Measurements on InSe (3-layer polytype, R3m) find a bulk modulus of 35 GPa (ultrasonic measurement). When InSe (space group P3m1) is calculated with r2SCAN+rVV10, the bulk elastic modulus is 22 GPa.
We ran DFT-r2SCAN on MoNiPd (013) (space group Pmmn) (without spin polarization) and found that its γ<sub>surf</sub> is 2.4 J/m^2.
When CaAu<sub>2</sub>Te<sub>2</sub> (space group P-3m1) is calculated with r2SCAN+rVV10, the theoretical density is 8.13 g/cc, the crystal binding energy relative to isolated atoms is 3.61 eV atom⁻¹ and the DOS at E<sub>F</sub> is 0.026 per eV per atom.
We ran DFT-r2SCAN on CdSc<sub>5</sub>N<sub>5</sub> (space group P4/mmm) and found that its cell volume per atom is 13 Å3/atom.
When Bi<sub>2</sub>ZrO<sub>5</sub> (space group Pnma) is calculated with DFT-HSE06, the magnetic moment is 0.0 μB/atom.
When MoReP<sub>2</sub> (space group Pmc2<sub>1</sub>) is calculated with revTPSS, the magnetic moment is 0.0 μB/atom.
When Bi<sub>3</sub>ScS<sub>6</sub> (space group P2<sub>1</sub>/c) is calculated with r2SCAN+rVV10, the bulk elastic modulus is 63 GPa.
We ran DFT-r2SCAN on Zr<sub>4</sub>Co<sub>7</sub>Ga (space group Amm2) and found that its ΔH<sub>f</sub> is -0.3 eV atom⁻¹.